Calculated properties

La3RhSn (space group Pnma), (001) surface by r2SCAN meta-GGA => work function 2.48 eV
β-LiGaO2 by ensemble Monte Carlo (on r2SCAN's valleys corrected by HSE06) => fall of the electrons' velocity between the field of its maximum and twice that field 26 %, maximum drift velocity of electrons 2.19 10⁷ cm/s, field at which electrons reach 90% of their maximum velocity 550 kV/cm, electron mobility along the field by Monte Carlo 210 cm²/(V s), field at the electrons' peak velocity 750 kV/cm, mean energy of electrons at 20 kV/cm 0.042 eV
Ti2VO4 (space group Fdd2) by r2SCAN+U => free path beyond which half of the heat is carried at 300 K by the Boltzmann equation in r2SCAN+U 40.4 nm, share of the heat-carrying phonons' scattering that is by four-phonon collisions in r2SCAN+U at 300 K 2.8 %
La3GaO6 (space group Cmc21) by AMSET without the carriers' screening of phonons (r2SCAN's bands fitted to HSE06's, with spin-orbit coupling) => share of polar phonons in the pure crystal's scattering of electrons at 900 K 100 %, ratio of the best axis's peak power factor with electrons at 900 K by AMSET to the worst axis's at that doping 2.1, peak power factor with electrons at 900 K by AMSET along the best axis 1.4 μW/(cm K²), conductivity with 10¹⁹ electrons per cm³ at 900 K by AMSET 5 S/cm, mobility with 10¹⁹ electrons per cm³ at 900 K by AMSET 3 cm²/(V s)
Zn(SCN)2 (space group C2/m) by r2SCAN meta-GGA => volume 17.7 Å³ per atom
Zr6PdZn (space group Pm-3) by DFT (PBEsol) => bulk modulus 114 GPa
Ni (space group Fm-3m) by r2SCAN meta-GGA => bulk modulus 219 GPa [experiment: bulk modulus 177.3 GPa (293 K, unmagnetised, soft)]
vysotskite (PdS) by r2SCAN meta-GGA => volume 17.4 Å³ per atom [experiment: volume 17.07 Å³/atom (diffraction)]
BiRhTe (space group P213) by strained cells' stresses (r2SCAN) => longitudinal modulus, as AMSET was given it 182 GPa
Ag3Au2Sn (110) (space group Fddd) by r2SCAN meta-GGA => work function 4.65 eV
MgCN2 (space group R-3m), temperature: 300, grain: 20, mass of: Mg, mass: 112.4 by Boltzmann equation in the hybrid HSE06, with Mg's mass set to 112.4 => mean lattice thermal conductivity in grains of 20 nm at 300 K by the Boltzmann equation in HSE06, with one element's mass changed 3.98 W/(m K)
MgHfN2 (space group I41/amd) by HSE06 hybrid DFT => lattice thermal conductivity in its best direction at 300 K by the Boltzmann equation in HSE06 16.06 W/(m K), rise in the lattice thermal conductivity in HSE06 at 300 K with one isotope of each element 1.8 %
Sc4As3S (space group Cmmm) by r2SCAN meta-GGA => density 4.57 g/cm³, energy above competing phases 3 meV/atom, cohesive energy 5.20 eV/atom, states at Fermi level 0.23 per eV per atom
zinc-blende Ge0.5Si0.5 by perturbation theory (r2SCAN) => electronic permittivity, as AMSET was given it 12.9
RbBiTe2 (space group R-3m) by r2SCAN's bands fitted to HSE06's (with spin-orbit coupling) => band gap of the bands used, in HSE06 with spin-orbit coupling 0.79 eV
β-GaO(OH) by Boltzmann equation in r2SCAN => share of the lattice thermal conductivity that is tunnelling between modes in r2SCAN at 300 K 1.79 %, ratio of the best direction's lattice thermal conductivity to the worst's at 300 K by the Boltzmann equation in r2SCAN 1.74, lattice thermal conductivity in its worst direction at 300 K by the Boltzmann equation in r2SCAN 9.84 W/(m K), mean width of the phonons, as a share of their frequency, in r2SCAN at 300 K 1.7 %, mean lattice thermal conductivity at 300 K by the Boltzmann equation in r2SCAN 12.47 W/(m K)